{"compound": "BaTiO3", "space_group": "I4/m", "method": "CHGNet 0.3.0 (machine-learned potential)", "average volume per atom [A^3/atom]": 16, "lab value": "BaTiO3 (R3m): volume 12.83 Å³/atom (diffraction)"}
{"compound": "Cu2Sb", "space_group": "P4/nmm", "method": "SevenNet-0 (machine-learned potential)", "average volume per atom [A^3/atom]": 16, "lab value": "volume 16.28 Å³/atom (diffraction)"}
{"compound": "cubic PbBaO3", "space_group": "Pm-3m", "method": "DFT-PBE", "remark": "doubtful", "mean density of states in a window of roughly ±0.2 eV centred on EF [states/eV per atom]": 0.145}
{"compound": "cubic CdS", "space_group": "F-43m", "system": "-3% isotropic strain within the (111) plane", "method": "DFT (LDA)", "harmonic mean of the directional hole effective masses [m₀]": 0.239, "lab value": "unstrained CdS (phase not stated): hole mass 0.8 m_e (weighted average)"}
{"compound": "C14 Mn2Ta", "system": "-0.8% isotropic strain within the (0001) plane", "method": "DFT-PBEsol", "average volume per atom [A^3/atom]": 13, "lab value": "unstrained Mn2Ta (P63/mmc): volume 13.26 Å³/atom (diffraction)"}
{"compound": "SnMn3N", "space_group": "R-3m", "system": "8 GPa", "method": "DFT-PBE", "average volume per atom [A^3/atom]": 11}
{"compound": "Nb2Si3C5", "space_group": "R3m", "system": "at 2 GPa", "method": "DFT-PBEsol", "relative change in volume ΔV/V0 [%]": -0.948}
{"compound": "Hf2LaNaS6", "space_group": "Amm2", "method": "DFT-PBE", "average volume per atom [A^3/atom]": 25}